DFT results

Crystal; Symmetry; System; Theory; Remark; Volume [Å³/atom]; measured
CaAuAs; No. 109; -; PET-OMAD-S (machine-learned potential); -; 22.5; -
Mn3Pb; P63/mmc; -; r2SCAN; doubtful; 18.2; -
Hf2Si2SeS; No. 99; -; PBEsol; -; 16.9; -
LiNbO3; P4mm; -; HSE06; -; 12.4; LiNbO3 (R3c): volume 10.62 Å³/atom (293 K, diffraction)
AgAlO2; I-42d; -; r2SCAN; -; 12.7; AgAlO2 (P63/mmc): volume 11.09 Å³/atom (diffraction)
GaAl3PAs3; No. 8; biaxially strained by -1.5% in the (010) plane; vdW-DF2; -; 24.1; -
In2Ga3As3Sb2; R3m; -; N12; -; 27.2; -
Sc3AgGa2; No. 123; -; HSEsol; -; 18.7; -
ScNiSn; No. 186; -; r2SCAN; -; 18.2; ScNiSn (Pnma): volume 18.03 Å³/atom (diffraction)
Cu2HgSiS4; No. 7; -; PBEsol; -; 18.8; -
BaSr3Ni4Si4; No. 107; biaxially strained by +2.25% in the (100) plane; rev-vdW-DF2; -; 24.4; -
TiSi2O6; P-31m; -; LDA; -; 8.5; -
CuGaGe; No. 216; -; LDA; -; 15.7; -
zinc-blende Si0.5Ge0.5; -; -; AM05; -; 21.5; -
Sn7Sb; I-42m; -; r2SCAN; -; 27.8; -
BaCd2O3; P-3m1; -; MACE-MPA-0 (machine-learned potential); -; 16.0; -
ScGe2SbTe5; Cm; -; HSE06; -; 30.4; -
CsCdP; No. 129; -; PBEsol; -; 28.6; -
GaAl3AsSb3; P3m1; -; optB88-vdW; -; 28.5; -
Hf4GaP; I422; -; SevenNet-0 (machine-learned potential); -; 18.9; -
CsNaZn2P2; No. 99; -; PBEsol; -; 23.6; -
HfZrRu2As2; P-4m2; -; HSE06; -; 18.4; -
YPtGe3; No. 107; -; PBEsol; -; 19.1; -
Ni6BiSb; No. 65; -; HSE06; doubtful: it relaxed to a cell whose proportions differ from the given one's by over 8%; 13.0; -
TiV2Rh9; No. 164; -; PET-OMAD-S (machine-learned potential); -; 13.4; -
Hf3RuIn2; No. 123; -; PET-OMAD-S (machine-learned potential); -; 19.7; -
ZrTiAg2Si4; No. 99; -; vdW-DF3-opt2; -; 16.1; -
Zr4Ag; I4/mmm; -; EAM (force field); -; 22.1; -
Y2S3 (yttrium(III) sulfide); No. 164; -; HSE06+D3(BJ); -; 23.9; Y2S3 (P21/m): volume 23.57 Å³/atom (293 K, diffraction)
SrZrF6 (strontium hexafluorozirconate); No. 225; -; PBEsol; -; 21.5; -
SrHfO3 (strontium hafnate); No. 63; -; r2SCAN+D3(BJ)-ATM; -; 13.4; -
RhNi; No. 123; -; r2SCAN; -; 12.2; -